Computed values

| compound | symmetry | method | remark | result | experimental value |
|---|---|---|---|---|---|
| ordered Ge0.25Si0.75 | R3m, No. 160 | PBEsol | without LO-TO splitting | highest zone-center phonon 491 cm⁻¹ | Ge0.25Si0.75 (diamond-type random alloy, Fd-3m): highest zone-centre phonon = 502 cm⁻¹ (film, 300 K, Raman scattering) |
| TiSnTe4 | Imma, No. 74 | MACE-MPA-0 (machine-learned potential) | - | formation energy -0.42 eV per atom | - |